Lu2CoB6 (Pbam): theory against experiment

Volume
- calculated, DFT (r2SCAN): 9.79 Å³/atom
- experiment: 9.87 Å³/atom (diffraction)